Calculated properties

Bi2WO6 (Aea2) by r2SCAN -> net magnetic moment 0.00 μB per atom
Cs₃Mn₄F₁₆ (#2) by r2SCAN+U (remark: the magnetic order is undecided) -> largest atomic moment 3.23 μB, magnetisation 0.44 T
BaMn₂O₃ (#71) by PBE -> volume 14.1 Å³ per atom [lab value: volume 14.23 Å³/atom (diffraction)]
Fe₂SiO₄ spinel by r2SCAN+U -> volume 10.0 Å³ per atom [lab value: volume 9.98 Å³/atom (293 K, diffraction)]